Calculated properties

With r2SCAN, we obtain for MgRhIn [P42/mmc] a calculated band-gap energy of 0.00 eV.
With r2SCAN, we obtain for the (101) face of IrZnGa2 [P42/mnm] a specific surface energy of 1.47 J/m2.
With HSE06, we obtain for ordered SiAs0.5P0.5 [R3m] a calculated Eg^dir of 2.40 eV.
With PBEsol, we obtain for InSnF6 [R-3] a ΔEf of -2.37 eV per atom.
With HSE06+D3, we obtain for CuInTe2 [I-42d] a net spin moment of 0.00 Bohr magnetons per atom.
Calculations on GeF4 [Cmce] with optB86b-vdW yield a ΔEf of -2.41 eV per atom.
Calculations on ordered Mg0.2Zn0.8S [Imm2] with r2SCAN+rVV10 yield a cell volume per atom of 19.9 Å³/atom.
Calculations on La4Bi2O9 [P1] with HSE06 yield a calculated Eg^dir of 3.86 eV, a density of 6.22 g cm⁻³ and a decomposition energy (negative if stable) of 86 meV atom⁻¹.
Calculations on the (12-32) surface of B6TeO12 [R-3] with r2SCAN yield a specific surface energy of 0.90 J/m2.
With r2SCAN, we obtain for TcC [P-6m2] a density of 9.34 g cm⁻³, an atomisation energy per atom of 6.88 eV per atom and a density of states at the Fermi level of 0.349 per eV per atom.
Calculations on Cs3YBi2 [Ibam] with HSE06 yield a calculated Eg^dir of 0.86 eV and a calculated electronic band gap Eg with SOC included of 0.63 eV.
With r2SCAN+rVV10, we obtain for NaGe3N4 [Pbca] a net spin moment of 0.00 Bohr magnetons per atom.
Calculations on Ca4Ir6O19 [I23] with r2SCAN yield a density of 7.19 g cm⁻³, a decomposition energy (negative if stable) of 36 meV atom⁻¹, an atomisation energy per atom of 5.15 eV per atom and a density of states at the Fermi level of 0.19 per eV per atom.
With Boltzmann equation in PET-MAD, on a structure that the potential relaxed and DFT didn't, we obtain for IrSbTe [P213] (temperature: 300, grain: 50) a coherence (tunnelling) conductivity normalised to total κL at 300 K (BTE, MLIP force constants) of 0.45 %, a four-phonon scattering rate normalized to the total rate for heat-carrying phonons at 300 K (BTE with MLP force constants) of 4.0 %, a Λ50 at 300 K (phonon BTE, MLIP) of 79.9 nm, a lattice thermal conductivity κa at 300 K (Boltzmann transport, ML potential) of 17.04 W m-1 K-1, a b-axis lattice thermal conductivity at 300 K (machine-learned interatomic potential, phonon BTE) of 17.04 W m-1 K-1 and a lattice thermal conductivity κL in the c direction at 300 K from the phonon BTE with a machine learning interatomic potential of 17.04 W m-1 K-1.
Calculations on wurtzite CdSe [P63mc] with r2SCAN yield a cell volume per atom of 28.9 Å³/atom. Measurements on it find a volume of 28.05 Å³/atom (diffraction).
With r2SCAN, we obtain for Zn3FeSe4 [Pmm2] a largest atom-resolved magnetic moment of 3.33 μB, a saturation magnetic polarisation Js of 0.00 T and an energy advantage of parallel spin alignment over the best alternative arrangement of -93 meV per magnetic atom.